- bismuth oxyselenide (Bi2O2Se) [I4/mmm, #139], -3% uniaxial strain along [001]: PBEsol average lateral strain 0.647 %
- Lu2CH2 [I-4m2, #119], on the lattice of Y2CH2: rev-vdW-DF2 mh* (harmonic average over directions) 0.531 mₑ
- Sn2SbTaO6 [I4/m]: LDA average volume per atom 13.8 Å³/atom
- AlBNSb [P-6m2], on the lattice of AlBNAs: PET-MAD-S 1.6+D3(BJ) (machine-learned potential) (remark: doubtful: it relaxed to a cell whose proportions differ from the given one's by over 8%) minimum optical phonon frequency ω_min at the Γ point (imaginary modes negative) -381.9 cm^-1
- La2YAl3O9 [Cmmm], +1.6% biaxial strain in the (001) plane: PBEsol average volume per atom 10.7 Å³/atom
- BC2As [Pmm2], -1% biaxial strain in the (100) plane: PBEsol calculated VBM–CBM gap 0.00 eV
- LuGaO3 [C2/m, #12]: MACE-MPA-0 (machine-learned potential) heat of formation -2.83 eV per atom
- Ga3AlN4 [P-43m]: RPBE average volume per atom 12.0 Å³/atom
- Al4TeSeS2 [P3m1, #156], +1% biaxial strain in the (0001) plane: PBE+D3(BJ) strain perpendicular to the (0001) plane -0.591 %
- ZnLa4HgSe8 [I-4], +2% biaxial strain in the (001) plane, other dimensions held: PBE mean nearest-neighbour distance 2.759 Å, minimum first-shell distance around Hg 2.742 Å, first-shell Hg bond distance (max.) 2.742 Å
- trigonal tellurium: PBE (remark: without LO-TO splitting) highest Γ-point phonon frequency 130 cm^-1 [lab value: highest zone-centre phonon = 140 cm⁻¹ (trigonal, 300 K, Raman scattering)]
- Li2ThN2 [P-3, #147], at 6 GPa: r2SCAN electron effective mass 1.20 mₑ